{"formula": "(0001)-oriented Mg₃Nb₆O₁₁ surface", "sg": "P3̄m1, #164", "xc": "r²SCAN", "remark": "may be polar", "surface energy [J/m^2]": 1.65}
{"formula": "MgHg₂Se₂S", "sg": "Cmc2₁, #36", "xc": "HSE06", "BTE-calculated a-axis lattice thermal conductivity κL at T = 300 K at the HSE06 level [W/m-K]": 0.92, "lattice thermal conductivity along the b axis at 300 K from the Boltzmann transport equation with HSE06 [W/m-K]": 0.98, "κL,c (300 K, BTE, HSE06) [W/m-K]": 1.12, "phonon mean free path at 50% cumulative lattice thermal conductivity at 300 K (BTE, HSE06) [nm]": 80.6, "Tr(κL)/3 of the isotope-pure crystal at 300 K from the phonon Boltzmann equation with HSE06 [W/m-K]": 1.01, "relative contribution of four-phonon processes to the scattering of heat-carrying modes at 300 K, from the Boltzmann transport equation with HSE06 [%]": 33.0}
{"formula": "AgZn₂GaSe₄", "sg": "Cm, #8", "xc": "Boltzmann equation in r2SCAN+rVV10", "wave-like tunneling fraction of the lattice thermal conductivity at 300 K from the Boltzmann transport equation with r2SCAN [%]": 9.00, "r2SCAN Boltzmann-transport lattice thermal conductivity anisotropy (highest/lowest direction) at 300 K": 1.48, "minimum over directions of the lattice thermal conductivity κl at 300 K from r2SCAN Boltzmann transport [W/m-K]": 1.18, "r2SCAN Boltzmann-equation mean phonon linewidth relative to frequency at 300 K [%]": 4.50, "r2SCAN BTE lattice thermal conductivity at 300 K, averaged over x, y and z [W/m-K]": 1.40, "average lattice thermal conductivity at 300 K for a grain size of 20 nm (r2SCAN+rVV10) [W/m-K]": 0.910}
{"formula": "zinc-blende ZnS", "sg": "F-43m", "measured": "band gap 3.66 eV (zincblende, 300 K, direct)", "xc": "HSE06", "computed band gap Eg [eV]": 3.37}
{"formula": "NaLaSe4", "sg": "P4/nbm", "case": "(001) surface", "xc": "r2SCAN+rVV10", "ionization potential [eV]": 2.88}
{"formula": "brown phase BaNd₂CuO₅", "xc": "r2SCAN+U+rVV10", "remark": "4f moments left out; the magnetic order is undecided", "net magnetization [μ_B/atom]": 0.11}
{"formula": "BaSbO₂Cl", "sg": "Cmcm, #63", "measured": "volume 20.63 Å³/atom (diffraction)", "xc": "r2SCAN+rVV10", "atomic volume [A^3/atom]": 20.6}
{"formula": "CaGe2O5", "sg": "Pbam", "measured": "CaGe2O5 (P1): volume 11.28 Å³/atom (diffraction)", "xc": "HSE06", "atomic volume [A^3/atom]": 10.9}